Simulation summary

* CdMgSe₅Zn₃ [R3m, No. 160]: DFT-r2SCAN (remark: without LO-TO splitting) highest optical phonon frequency at Γ 322 cm^-1
* Ca₆Ge₂O [Fm3̄m, No. 225], on the lattice of Ca6Sn2O: DFT-HSE06 (remark: without LO-TO splitting) highest optical phonon frequency at Γ 315 cm^-1
* Sr4SiGeO8 [F222], +2.25% shear strain between [100] and [001]: rigid-ion Morse (force field) (remark: without LO-TO splitting) highest optical phonon frequency at Γ 880 cm^-1
* HfO₆Sn₂ [P3̄1m, No. 162]: PET-MAD-S 1.6+D3(BJ) (machine-learned potential) (remark: without LO-TO splitting) highest optical phonon frequency at Γ 739 cm^-1
* BHfInTi₂ [P4/mmm, No. 123]: AM05 (remark: without LO-TO splitting) highest optical phonon frequency at Γ 687 cm^-1
* LiCuSc2S4 [I-42m]: DFT-r2SCAN (remark: without LO-TO splitting) highest optical phonon frequency at Γ 349 cm^-1
* MgPd2In [Fm-3m], on the lattice of TiPd2In: rVV10 (remark: without LO-TO splitting) highest optical phonon frequency at Γ 237 cm^-1
* hexagonal chromium disilicide: MACE-MPA-0 (machine-learned potential) (remark: without LO-TO splitting) highest optical phonon frequency at Γ 409 cm^-1 [expt.: highest zone-centre phonon = 456 cm⁻¹ (single crystal, 295 K, circularly polarised Raman)]
* 1T-platinum ditelluride, +1% uniaxial strain along [11-20]: DFT-r2SCAN (remark: without LO-TO splitting) highest optical phonon frequency at Γ 168 cm^-1
* hafnium germanate [I4₁/a, No. 88], +1.2% biaxial strain in the (001) plane: DFT-r2SCAN (remark: without LO-TO splitting) highest optical phonon frequency at Γ 780 cm^-1
* I₆KLaNa₂ [R3, No. 146], +1.5% biaxial strain in the (0001) plane, other dimensions held: DFT-r2SCAN (remark: without LO-TO splitting) highest optical phonon frequency at Γ 144 cm^-1
* ZrSe3 [P21/m]: GFN1-xTB (tight binding) (remark: without LO-TO splitting) highest optical phonon frequency at Γ 246 cm^-1 [expt.: highest zone-centre phonon = 302 cm⁻¹ (298 K, Ag mode, Raman)]